crystal; space group; system; method; remark; bandgap calculated with G0W0 [eV]; expt.
Tl3Sc(AsO4)4; C2/m; -; G0W0 from r²SCAN; -; 3.20; -
GeAs2O7; P21/c; atoms: as cut; G0W0 from r²SCAN; -; 5.99; -
Ba₃AlO₃NHF; Cmce; -; G0W0 from r²SCAN; -; 5.70; -
zinc-blende scandium monophosphide; -; -; G0W0 from r²SCAN; -; 2.60; ScP (Fm-3m): band gap 1.1 eV (p to d gap)
Ca2NdN2Cl; P-3m1; -; G0W0 from r²SCAN; 4f levels left out; 2.48; -
Mg₃WN₄; Pnma; -; G0W0 from r²SCAN; -; 4.84; -
Cs₃Li₂GeAsP₂; C2/m; -; G0W0 from r²SCAN; -; 2.11; -
alpha-cadmium diphosphide; -; -; G0W0 from r²SCAN; -; 2.15; CdP2 (phase not stated): band gap 2.02 eV
FrAl₂SbTe₂; P4̄m2; -; G0W0 from r²SCAN; -; 2.16; -
NaTa(BO₃)₂; R3̄; -; G0W0 from r²SCAN; -; 6.76; -
CsBI₄; F4̄3m; -; G0W0 from r²SCAN; -; 4.57; -
Ac4Si2PO8Cl; P21/m; -; G0W0 from r²SCAN; -; 3.65; -
ordered SrSmGa₀.₇₅Al₀.₂₅O₄; P4mm; -; G0W0 from r²SCAN; 4f levels left out; 3.88; -
Cs₂LiAlAs₂; Cmce; -; G0W0 from r²SCAN; -; 2.40; -
BiMoO₄Cl; Pca2₁; -; G0W0 from r²SCAN; -; 3.88; -
Mg₃HfBe₂B₂₆; P1̄; -; G0W0 from r²SCAN; -; 1.18; -
La₄Y₂O₉; C2/m; -; G0W0 from r²SCAN; -; 5.70; -
strontium selenite; Pnma; -; G0W0 from r²SCAN; -; 6.62; -
GaAlSeS2; P-3m1; -; G0W0 from r²SCAN; -; 3.33; -
Ta4V2Re4O29; C2; -; G0W0 from r²SCAN; -; 3.05; -
LiGeSeS; P-1; against: water; G0W0 from r²SCAN; -; 2.86; -
Cs3Li2GeAs3; C2/m; -; G0W0 from r²SCAN; -; 1.84; -
Rb2BaMo2O8; R-3m; -; G0W0 from r²SCAN; -; 7.32; optical gap 4.4 eV (UV/Vis-NIR absorption edge)
Ra₂Ba₂O(O₂)₃; P4/nmm; -; G0W0 from r²SCAN; -; 3.80; -